DFT results

Experimentally, GaAs0.4P0.6 (alloy, F-43m) has a band gap of 2.1 eV (300 K). Calculations on ordered GaAs$_{0.4}$P$_{0.6}$ (#119) with DFT-LDA yield a calculated energy gap of 1.07 eV.